Calculated properties

Within SCAN+rVV10, MgPtGa (#189) is found to have a volume of 16.2 Å^3/atom. Within r2SCAN, K₂Na₂PoTe (#129) is found to have a volume of 36.1 Å^3/atom. Ca₂ScAg₄Ge₃ (#115) was studied in PBEsol, where its volume equals 20.5 Å^3/atom. Within r2SCAN+D4, La₄In₅Te₁₃ (#55) is found to have a volume of 33.3 Å^3/atom. In₃GaAs₃P (#123) (+1.2% biaxial strain in the (001) plane) was studied in r2SCAN, where its volume equals 21.9 Å^3/atom. Within PBEsol, ZrCo5Al2 (R-3m) (remark: doubtful) is found to have a volume of 12.2 Å^3/atom. MoCl6 (P-31m) (at 2 GPa) was studied in HSE06+D3, where its volume equals 23.2 Å^3/atom. Within PBEsol, La2TiZnSb2O2 (P-4m2) is found to have a volume of 20.7 Å^3/atom. Within r2SCAN+rVV10, Ga₃B₄N₄P₃ (#160) (at 3 GPa) is found to have a volume of 11.0 Å^3/atom. CuHg2GaTe4 (I-4) was studied in MACE-MPA-0 (machine-learned potential), where its volume equals 32.6 Å^3/atom. Within SevenNet-l3i5 (machine-learned potential), Y₄PtNi₃ (#139) is found to have a volume of 20.2 Å^3/atom. Within HSE06, K2LiScBr6 (I4/m) (+1.5% biaxial strain in the (001) plane) is found to have a volume of 30.6 Å^3/atom. Within LDA, CuPt-ordered InGaSb2 (R3m) is found to have a volume of 30.8 Å^3/atom. Within HSE06+D3, C₄H₂₀B₄Cl₂N₂O₆ (#2) (+1.6% uniaxial strain along [010]) is found to have a volume of 9.5 Å^3/atom. CrFePt6 (P4/mmm) was studied in MACE-MPA-0 (machine-learned potential), where its volume equals 15.0 Å^3/atom. Within PBEsol, Ta₄Ir (#87) is found to have a volume of 16.8 Å^3/atom. CaCu3PdZn2 (Fmm2) (-0.8% biaxial strain in the (001) plane) was studied in SevenNet-0 (machine-learned potential), where its volume equals 15.6 Å^3/atom. LiMgAsO4 (I-4) was studied in HSEsol, where its volume equals 12.9 Å^3/atom. Within r2SCAN, BaLaMnO4 (I4mm) is found to have a volume of 14.3 Å^3/atom. Within r2SCAN+rVV10, SnSiC₃ (#160) is found to have a volume of 11.9 Å^3/atom. CdSb₂ (#205) was studied in MS-B86bl, where its volume equals 28.5 Å^3/atom. SrIn2O4 (Ama2) was studied in PBEsol, where its volume equals 17.3 Å^3/atom. Measurements on SrIn2O4 (Pnma) find a volume of 13.10 Å³/atom (diffraction). Within rev-vdW-DF2, Al₃PAsSb (#156) is found to have a volume of 24.5 Å^3/atom. Within MEAM (force field), Ca3Mg (Cmcm) (+1.5% uniaxial strain along [001]) is found to have a volume of 37.3 Å^3/atom.